Q: What does r2SCAN meta-GGA give for tetragonal TiCoAgCu in P4mm (external pressure of 2 GPa)?
A: The resistivity–mean free path product in the basal plane is 10.51 10⁻¹⁶ Ω m² and the ρ_0λ along c is 11.81 10⁻¹⁶ Ω m².

Q: What does WC give for hexagonal TiW3CN3 in P-6m2 (remark: doubtful: it includes the strain energy of another functional's geometry)?
A: The E_form is -0.81 eV atom⁻¹.

Q: What does DFT (PBEsol) give for CsZn4BiAs2 in P4/mmm (-1% uniaxial strain along [001])?
A: The lowest optical-branch frequency at the BZ center (negative for an imaginary mode) is -42.64 cm^-1.

Task: estimate the PET-OMat-S+D3(BJ) (machine-learned potential) result for Ga3AlPAs3 in P3m1 (+2% biaxial strain in the (0001) plane, other dimensions held) (remark: without LO-TO splitting).
Answer: ω_max(Γ) 364 cm^-1

Task: estimate the PET-OMat-S (machine-learned potential) result for TiMoRu6 in P4/mmm.
Answer: bulk modulus B 251 GPa

Q: What does r2SCAN meta-GGA give for Ca2SnSe2S in Imm2 (+0.75% biaxial strain in the (001) plane)?
A: The cell length a is 4.196 angstrom, the cell length b is 5.956 angstrom, the cell length c is 12.52 angstrom, the D_calc is 4.129 g/cm³, the ⟨d_NN⟩ is 2.922 angstrom and the distance from tin to the closest atom in its first coordination shell is 2.958 angstrom.

Q: What does optB86b-vdW give for tetragonal Mg3Cu4Al in P4/mmm?
A: The atomic volume is 14.7 Å³ per atom.

Task: estimate the MACE-MPA-0+D3(BJ) (machine-learned potential) result for monoclinic Bi3SbO2Te4 in Cm.
Answer: bulk modulus B 39 GPa

Task: estimate the r2SCAN meta-GGA result for TiIr in Cmmm.
Answer: EPC constant λ 0.506 and electron mean free path (EMFP) at 300 K 5.409 nm

Task: estimate the PBEsol+SOC result for rhombohedral Mn2YBiO6 in R3.
Answer: magnetic moment 0.80 μ_B/atom

Task: estimate the HSE06 hybrid DFT result for monoclinic In3BSbPAs2 in Cm.
Answer: DOS within ~0.2 eV of E_F 0.024 states/eV per atom

Task: estimate the DFT (PBEsol) result for NdIrSi3 in I4mm.
Answer: magnetic moment 0.65 μ_B/atom

Q: What does DFT (PBEsol) give for Sn5S2Se2Te in R3m (-2.4% biaxial strain in the (10-10) plane)?
A: The atomic volume is 25.4 Å³ per atom.

Task: estimate the rSCAN result for RbNaTeBr4Cl2 in C2.
Answer: CBM effective mass 1.64 m_e

Task: estimate the r2SCAN meta-GGA result for monoclinic Cs2BaZn2Se3S in Cm (remark: doubtful).
Answer: hole conductivity effective mass (directional harmonic mean) 0.881 m_e

Q: What does PET-OMat-S (machine-learned potential) give for 2H-GaSb?
A: The direction-averaged lattice contribution to the thermal conductivity at 300 K is 17.29 W/(m K), the phonon thermal conductivity perpendicular to the c-axis at 300 K is 17.17 W/(m K), the c-axis phonon thermal conductivity κ_ph at T = 300 K is 17.51 W/(m K) and the isotopically pure lattice thermal conductivity κ_pure at 300 K, averaged over x, y and z is 17.57 W/(m K).
As measured, GaSb (F-43m) has a thermal conductivity of 40 W/(m K) (300 K). As measured, GaSb (zincblende, F-43m) has a thermal conductivity of 0.35 W/(cm K) (300 K) and a thermal conductivity of 0.33 W/(cm K).

Task: estimate the HSE03 result for trigonal BaLuO6Br in P312.
Answer: calculated E_g (direct) 2.702 eV

Task: estimate the DFT (PBEsol) result for chalcopyrite CuAlSe2 in I-42d (+2% biaxial strain in the (100) plane, other dimensions held) (remark: doubtful).
Answer: ε_s 10.7
In experiments on unstrained CuAlSe2 (I-42d), the static permittivity is 8.28 (in the basal plane, polarised infrared reflectivity).

Q: What does DFT (PBEsol) give for tetragonal Ba2CoAuN in P4/mmm (external pressure of 1.5 GPa) (remark: without LO-TO splitting)?
A: The ω_max(Γ) is 828 cm^-1.

Q: What does DFT (PBEsol) give for ilmenite CoTiO3?
A: The calculated energy gap is 0.00 eV.
When it is measured, the band gap is 2.25 eV.

Q: What does r2SCAN meta-GGA give for orthorhombic SnSeS in I2_12_12_1?
A: The atomic volume is 30.8 Å³ per atom.

Task: estimate the r2SCAN meta-GGA result for tetragonal Rb3AgMg4Sb4 in I4mm.
Answer: atomic volume 33.1 Å³ per atom

Q: What does HSE06 hybrid DFT give for orthorhombic Y2Ni4Ge2SbAs in Amm2?
A: The atomic volume is 16.7 Å³ per atom.

Q: What does AM05 give for B3 MgSe (external pressure of 1 GPa)?
A: The atomic volume is 26.5 Å³ per atom.

Task: estimate the r2SCAN meta-GGA result for cubic BaO in F-43m.
Answer: D_calc 4.895 g/cm³, ⟨d_NN⟩ 2.566 angstrom, cell length a 5.925 angstrom and shortest distance between barium and a neighbouring atom 2.566 angstrom
Experiment gives BaO (rock salt, Fm-3m) a density of 5.992 g/cm³ (298 K, X-ray density).

Task: estimate the r2SCAN meta-GGA result for tetragonal Na2NbO3F in I4mm (remark: doubtful).
Answer: CBM effective mass 0.46 m_e

Task: estimate the PET-OMAD-S (machine-learned potential) result for monoclinic Au2HgSnSeTe3 in Cm.
Answer: E_form -0.05 eV atom⁻¹

Task: estimate the DFT (PBEsol) result for tetragonal BaClBr in P4/nmm.
Answer: atomic volume 33.9 Å³ per atom

Q: What does r2SCAN meta-GGA give for rhombohedral BaIr in R-3m (external pressure of 4 GPa)?
A: The calculated energy gap is 0.00 eV.

Q: What does WC give for trigonal InAl2P3 in P3m1 (external pressure of 2 GPa)?
A: The atomic volume is 21.5 Å³ per atom.

Q: What does HSE06 hybrid DFT give for cubic Ag7Sn in Fm-3m (under biaxial strain of +1.5% in the (111) plane)?
A: The lowest optical-branch frequency at the BZ center (negative for an imaginary mode) is 57.73 cm^-1.

Q: What does DFT (PBEsol) give for NbRh in P2/m (at 9 GPa) (remark: without LO-TO splitting)?
A: The ω_max(Γ) is 235 cm^-1.